{"formula": "Y3Ni2PtAl3", "sg": "P-62m", "xc": "r²SCAN", "bulk modulus B [GPa]": 103}
{"formula": "TlSe-type InGaTe2", "sg": "I4/mcm", "xc": "r²SCAN+rVV10", "bulk modulus B [GPa]": 25}
{"formula": "Pt2CoSi", "sg": "Fmmm", "xc": "r²SCAN", "bulk modulus B [GPa]": 221}
{"formula": "GdZn2", "sg": "Imma", "xc": "r²SCAN+rVV10", "bulk modulus B [GPa]": 70}
{"formula": "SrHgO2", "sg": "R-3m", "xc": "r²SCAN", "bulk modulus B [GPa]": 63}
{"formula": "ordered Ba2Ge0.5Si0.5O2", "sg": "Pmn21", "xc": "r²SCAN", "bulk modulus B [GPa]": 42}
{"formula": "Cs2PtCl2F4", "sg": "I4/mmm", "xc": "r²SCAN+rVV10", "bulk modulus B [GPa]": 21}
{"formula": "BaHgSe2", "sg": "C2/m", "xc": "r²SCAN+rVV10", "bulk modulus B [GPa]": 24}
{"formula": "Cs2Ti2O5", "sg": "C2/m", "xc": "r²SCAN", "bulk modulus B [GPa]": 59}
{"formula": "Th2MnSi3", "sg": "P6/mmm", "xc": "r²SCAN", "bulk modulus B [GPa]": 112}
{"formula": "TiTa2V6", "sg": "P-3m1", "xc": "GGA-PBE", "bulk modulus B [GPa]": 179}
{"formula": "Y2Ni2Ga", "sg": "Immm", "xc": "r²SCAN", "bulk modulus B [GPa]": 99}
{"formula": "Be2B2O5", "sg": "C2/c", "xc": "r²SCAN", "bulk modulus B [GPa]": 119}
{"formula": "ZnCN2", "sg": "Fdd2", "xc": "r²SCAN+rVV10", "bulk modulus B [GPa]": 73}
{"formula": "La2FeCrO6", "sg": "P21/c", "xc": "r²SCAN", "bulk modulus B [GPa]": 180}
{"formula": "HfMo2", "sg": "P63/mmc", "xc": "r²SCAN", "bulk modulus B [GPa]": 204}
{"formula": "cubic perovskite AgNiF3", "xc": "r²SCAN+U", "bulk modulus B [GPa]": 103}
{"formula": "Cs2Mg3Sn3O10", "sg": "C2/m", "xc": "r²SCAN", "bulk modulus B [GPa]": 63}
{"formula": "Ni2TlBi2Sb", "sg": "P63/mmc", "case": "no spin", "xc": "r²SCAN", "bulk modulus B [GPa]": 56}
{"formula": "Zr6InPb", "sg": "Fm-3m", "xc": "r²SCAN", "bulk modulus B [GPa]": 101}
{"formula": "pyrite-type PtO2", "xc": "r²SCAN", "bulk modulus B [GPa]": 289, "experiment": "bulk modulus = 314 GPa"}
{"formula": "La2Pt2O5", "sg": "P42/m", "xc": "r²SCAN", "bulk modulus B [GPa]": 149}
{"formula": "Pd4Sn", "sg": "I4/m", "xc": "GGA-PBE", "bulk modulus B [GPa]": 156}
{"formula": "Ir2B3", "sg": "P63/mmc", "case": "no spin", "xc": "r²SCAN", "bulk modulus B [GPa]": 301}
{"formula": "V2SiB2", "sg": "Pmmn", "case": "no spin", "xc": "GGA-PBE", "bulk modulus B [GPa]": 241}
{"formula": "NiPdSi", "sg": "P4/nmm", "case": "no spin", "xc": "r²SCAN", "bulk modulus B [GPa]": 201}
{"formula": "Ba2CaMoO6", "sg": "Fm-3m", "xc": "r²SCAN", "bulk modulus B [GPa]": 123}
{"formula": "Na2GeSe3", "sg": "Cmc21", "xc": "r²SCAN+rVV10", "bulk modulus B [GPa]": 26}
{"formula": "VSiB", "sg": "Cmcm", "xc": "r²SCAN", "bulk modulus B [GPa]": 239}
{"formula": "Na2Mn3C9Cl8", "sg": "P-3m1", "xc": "r²SCAN+rVV10", "bulk modulus B [GPa]": 56}
{"formula": "Yb4Mg3Ga", "sg": "Im-3m", "xc": "r²SCAN", "bulk modulus B [GPa]": 35}
{"formula": "Li2SiO3", "sg": "Cmc21", "xc": "r²SCAN", "bulk modulus B [GPa]": 82}